Computed values

V2NbMoS8 (Imm2), Cd substituting for V, 1 in 4
functional: rVV10
N(E) within ~0.4 eV of EF: 0.579 states/eV per atom
spin polarisation in the vicinity of the Fermi level: 14.00 %
M_tot per cell: 2.513 μB
largest local magnetic moment (spin contribution): 0.825 μB

Mg2Ac2Ge2IBr (P2/m)
functional: rev-vdW-DF2
ΔEf: -1.12 eV atom⁻¹

CoNi3Cu2 (P3m1)
functional: PET-OMat-S (machine-learned potential)
Voigt–Reuss–Hill shear modulus: 79.09 GPa
modulus of elasticity (Hill average): 207.0 GPa
c11: 319.0 GPa
c12: 125.5 GPa
c13: 101.1 GPa
c33: 329.7 GPa

D022 VPd3 (I4/mmm), (100) surface plane, 5.7 Å film
functional: r2SCAN
remark: not the ground state
N(E) within ~0.2 eV of EF: 0.844 states/eV per atom
spin polarisation in the vicinity of the Fermi level: 49.40 %
largest local magnetic moment (spin contribution): 1.940 μB

Si6Ge5S (P3m1), far pair
functional: r2SCAN
lattice parameter a: 7.867 Å
c: 9.596 Å
d_min(S–S): 4.724 Å

Hf2AsP (R3m), (11-20) surface, 10.9 Å film
functional: r2SCAN
N(E) within ~0.2 eV of EF: 0.459 states/eV per atom

SnS2 (R-3m), free-standing 2D crystal, 2 layers
functional: rVV10
hole eff. mass (directional harmonic avg.): 1.860 mₑ

CaFeGe2O6 (C2/c)
functional: r2SCAN
spin polarisation in the vicinity of the Fermi level: -94.58 %
largest local magnetic moment (spin contribution): 3.680 μB
experiment: ordered moment 4.4 μB (for Fe, 4 K, neutron powder diffraction)